Calculated properties

## BiAs3Te6 (R-3m)
HSE06 results
theoretical energy gap: 0.58 eV

## behierite (tantalum borate)
GW (G0W0 from r2SCAN) results
theoretical energy gap: 5.62 eV

## orthorhombic perovskite cadmium metastannate
HSE06 results
theoretical energy gap: 2.57 eV
observed: optical gap 3.0 eV (at an unstated temperature)

## SrSO$_{4}$ (strontium sulfate) (#63)
HSE06 results
theoretical energy gap: 7.82 eV

## KNO (Cmce)
r2SCANh results
theoretical energy gap: 3.81 eV

## SrGeF$_{6}$ (strontium hexafluorogermanate) (#166)
HSE06 results
theoretical energy gap: 8.33 eV

## Pb2CrTiO6 (I4mm)
r2SCAN results
theoretical energy gap: 0.48 eV

## F6 Pb1 Rb1 Sb1 (#44)
HSE06 results
theoretical energy gap: 5.19 eV

## Lu$_{2}$MgS$_{4}$ thiospinel
HSE06 results
theoretical energy gap: 2.89 eV

## Br6 Mg1 Pd1 (#34)
HSE06 results
theoretical energy gap: 1.73 eV

## As7 Cs3 (#11)
HSE06 results
theoretical energy gap: 2.04 eV

## NpMgGe (P4/nmm)
PBE results
theoretical energy gap: 0.00 eV

## SrI$_{2}$ (strontium iodide) (#14)
HSE06 results
theoretical energy gap: 4.87 eV

## rock-salt silver iodide
an optimally tuned hybrid with spin-orbit coupling results
theoretical energy gap: 1.94 eV
observed: AgI (phase not stated): band gap 2.8 eV (direct)

## F11 P1 Pb2 Sr1 (#1)
HSE06 results
theoretical energy gap: 6.21 eV

## U2TaC3 (R-3m)
r2SCAN results
theoretical energy gap: 0.00 eV

## K2PtIn (I-42m)
r2SCAN results
theoretical energy gap: 0.00 eV

## CrTcCl6 (R-3)
r2SCAN+rVV10 results
theoretical energy gap: 0.00 eV

## Ni1 O6 Rh1 Sr2 (#87)
r2SCAN results
theoretical energy gap: 0.20 eV

## F11 Ge2 Tl3 (#71)
HSE06 results
theoretical energy gap: 6.18 eV

## chalcopyrite zinc silicon phosphide
r2SCANh results
theoretical energy gap: 2.04 eV
observed: band gap 2.07 eV (chalcopyrite, pseudodirect)

## HoSBr (Pmmn)
HSE06 results
remark: 4f levels left out
theoretical energy gap: 3.77 eV

## BiThGeTaO8 (I-4)
HSE06 results
theoretical energy gap: 4.96 eV

## As2 Ca1 Cd2 (#164)
HSE06 results
theoretical energy gap: 1.02 eV

## F6 Pb1 Sn1 Tl2 (#146)
HSE06 results
theoretical energy gap: 3.72 eV

## NiMn2I2 (P-3m1)
HSE06 results
theoretical energy gap: 0.00 eV

## Br1 I3 Ta1 (#12)
r2SCAN+rVV10 results
theoretical energy gap: 0.70 eV

## SrCaSi (Pnma)
evGW0 results
theoretical energy gap: 1.06 eV

## N2O4 (P21/c)
r2SCAN+rVV10 results
theoretical energy gap: 2.94 eV

## Au6SeS3 (Cm)
r2SCAN+D4 results
theoretical energy gap: 0.86 eV

## FeInO3 (R3m)
r2SCAN results
theoretical energy gap: 1.28 eV

## K$_{3}$PS$_{4}$ (potassium tetrathiophosphate) (#217)
HSE06 results
theoretical energy gap: 3.90 eV